First-principles data

* ordered Ge<sub>0.5</sub>Si<sub>4.5</sub>C in Pmm2, P substituting for Si (site 2 of 9), on 1 of 36 sublattice sites: r2SCAN+SOC mean density of states in a window of roughly ±0.4 eV centred on E<sub>F</sub> 0.114 states/eV per atom
* Bi<sub>2</sub>PdCs<sub>2</sub>(010) slab in Cmcm, 22.7 Å thin film: HSE06 computed smallest direct gap 1.244 eV
* W<sub>3</sub>VTa<sub>2</sub> in P4/mmm, neutral missing W atom (14-fold site), simulation box of 24 atoms: optB88-vdW mean density of states in a window of roughly ±0.4 eV centred on E<sub>F</sub> 0.883 states/eV per atom
* Al<sub>3</sub>NiTi<sub>2</sub> in P6<sub>3</sub>/mmc: HISS (remark: doubtful) net magnetic moment μ 0.51 Bohr magnetons per atom
* Ni2SmSi2 in I4/mmm: PET-OMat-S (machine-learned potential) atomic volume 15.4 A^3/atom [lab value: volume = 15.30 Å³/atom (diffraction)]
* NiCo<sub>3</sub>Rh<sub>2</sub>(11-20) slab in P3m1, 5.1 Å thin film: PBEsol E<sub>surf</sub> 2.76 J m⁻²
* CuAuSrSi<sub>2</sub>(100) slab in I-4m2, 6.4 Å thin film: r2SCAN mean NN distance 2.570 Å, film thickness (nucleus to nucleus) 4.605 Å, minimum distance between any two atoms 2.366 Å
* Sc3As2S in C2/m: r2SCAN bulk modulus B 95 GPa